First-principles data

* orthorhombic Nb1 O4 Y1 [Cmmm, No. 65]: AM05 atomic volume 13.2 Å³ per atom; vs measured: Nb1 O4 Y1 (C2/c): volume 12.22 Å³/atom (diffraction)
* cubic C3 Ge1 Si4 [P-43m, No. 215], Ga replacing Si (Ga(Si)), dopant: Ga, 6.25%: DFT (PBE) mean density of states in a window of roughly ±0.4 eV centred on EF 0.180 states/eV per atom
* CoPd [P4/mmm]: DFT-LDA magnetic moment per atom 1.09 μB per atom; vs measured: CoPd (Fm-3m): saturation moment per atom 1.16 μB (extrapolated to 0 K and infinite field, magnetic induction)
* Mn2CoGaN [P4/mmm]: DFT (PBE) mean density of states in a window of roughly ±0.4 eV centred on EF 0.887 states/eV per atom, spin polarization near the Fermi level -0.60 %, largest atomic spin magnetic moment 1.539 Bohr magnetons
* Au2InGa2 [P63/mmc], Cd substituting for Ga, 25% Cd: DFT-LDA mean density of states in a window of roughly ±0.4 eV centred on EF 0.354 states/eV per atom
* tetragonal Al1 Co1 Pt1 [I4mm, No. 107], (100) surface, t_film = 5.5 Å: DFT (PBEsol) magnetic moment per atom 0.58 μB per atom
* orthorhombic Be1 C1 Ge1 Te1 [I2_12_12_1, No. 24], neutral Te vacancy defect (Vac(Te)), +3% biaxial epitaxial strain on (010) (ordered-phase indexing), 32-atom simulation cell, elemental phases as reference: MACE-MPA-0 (machine-learned potential) ΔEf -0.12 eV
* CuAu-I-type PtMn, Fe replacing Mn (Fe(Mn)), 1 out of 16: PET-OMat-S (machine-learned potential) energy of substitution 0.45 eV
* LaTh3Zn2 [Fmm2], (110) surface, 7.3 Å film: DFT (r2SCAN) work function 3.10 eV
* tetragonal scheelite BiVO4: LDA+U atomic volume 12.5 Å³ per atom; vs measured: BiVO4 (Pbcn): volume 13.51 Å³/atom (diffraction)
* orthorhombic As1 Mn1 [Pnma, No. 62]: DFT (PBEsol) atomic volume 13.6 Å³ per atom
* tetragonal O4 Pb3 Sn1 [I4mm, No. 107], 2D sheet, 1-layer: HSE06@PBE (remark: doubtful) ionization potential 5.65 eV
* rhombohedral In1 O3 Sc1 [R-3, No. 148], (0001) surface, t_film = 4.8 Å: DFT-LDA (remark: doubtful: it includes the strain energy of another functional's geometry) specific surface energy 1.39 J/m2
* monoclinic Co3 Mn3 O4 S2 [C2/m, No. 12]: DFT (PBEsol) (remark: doubtful: the cell and its end members may not have kept one structure) ΔE_mix vs. P-3m1 MnCoS2 and P-3m1 MnCoO2 43.62 meV per atom
* monoclinic As3 W2 [C2/m, No. 12], neutral W vacancy defect (Vac(W)) (6-fold site), 30 atoms per supercell: DFT (r2SCAN) mean density of states in a window of roughly ±0.4 eV centred on EF 0.370 states/eV per atom
* hexagonal C2 Si1 W1 [P6_3mc, No. 186], (11-20) surface, t_film = 4.6 Å: DFT (PBEsol) specific surface energy 2.24 J/m2